First-principles data

Calculations on monoclinic cuprous chromite (space group C2/m, #12) with DFT (PBEsol) (remark: doubtful) yield a hole effective mass (harmonic mean over directions) of 2.588 m0.
Calculations on Mo3Mn3Pt2 (space group P-6m2) (+0.8% uniaxial strain along [1-100]) with DFT (PBEsol) yield an average Poisson strain of -0.227 %.
With DFT (PBE), we obtain for hexagonal As₂PYZn₃ (space group P6̄m2, #187) (remark: doubtful: it includes the strain energy of another functional's geometry) an E_form of -0.38 eV/atom.
With DFT (PBEsol), we obtain for monoclinic ordered Cd₀.₇₅Zn₀.₂₅Te₀.₅Se₀.₅ (space group Pm, #6) (under biaxial strain of -0.75% in the (001) plane) an electron effective mass m* of 0.06 m0.
With DFT (PBEsol), we obtain for orthorhombic calcium magnesium silicide (space group Pnma, #62) (under biaxial strain of -0.75% in the (001) plane) a longest Ca bond length in the first coordination shell of 3.436 Å and an out-of-plane strain normal to (001) of 0.484 %.
Calculations on PtPd3Ge4 (space group Pm) with PET-OMat-S (machine-learned potential) yield an isotropic shear modulus μ (Hill approximation) of 45.88 GPa and an E_VRH of 122.7 GPa.
Measurements on HfO2 (P21/c) at ambient pressure find a volume of 11.53 Å³/atom (diffraction). Calculations on tetragonal hafnium oxide (at 9 GPa) with DFT (PBEsol) yield a V/N of 10.5 Å³ per atom.
With DFT (PBE), we obtain for trigonal Al₂CdHfO₆ (space group P3̄m1, #164) a lowest q = 0 optical phonon frequency ν_opt (minus sign if imaginary) of 74.21 1/cm and an average ε∞ of 4.289.
With vdW-DF2, we obtain for monoclinic ordered Ir₂In₀.₅Al₀.₅B₂ (space group C2/m, #12) (remark: doubtful: it includes the strain energy of another functional's geometry) an E_form of -0.11 eV/atom.
Calculations on monoclinic aluminum chloride (space group C2/m, #12) (-1% uniaxial deformation along [010]) with PBE0 yield a calculated Eg^dir of 7.438 eV.
Calculations on Zr2Ni2In (space group P4/mbm) with DFT (PBE) yield a largest on-site spin moment of 0.000 μB.
Calculations on CuAl3 (space group C2/m) (-1.2% uniaxial strain along [100]) with DFT (PBEsol) yield a calculated band gap of 0.00 eV.
Calculations on half-Heusler niobium iron antimonide with DFT (PBEsol) yield a V/N of 17.0 Å³ per atom.
Calculations on a 2D slab of LuS₂Se₂Ta (in-plane εxx = εyy = -0.5%) with DFT (PBEsol) yield an average nearest-neighbor distance ⟨dNN⟩ of 2.510 Å, a thickness d from the bottommost to the topmost atom of 3.071 Å, a smallest first-neighbour distance of selenium of 2.573 Å and a longest Se bond length in the first coordination shell of 2.762 Å.
Measurements on unstrained SiC (R3m) find a volume of 10.36 Å³/atom (diffraction). Calculations on 4H-silicon carbide (+2% uniaxial deformation along [0001]) with DFT (PBE) yield a V/N of 10.7 Å³ per atom.
Calculations on tetragonal lutetium tantalate (space group I4̄m2, #119) with DFT (PBEsol) (remark: doubtful) yield an electron effective mass m* of 0.48 m0.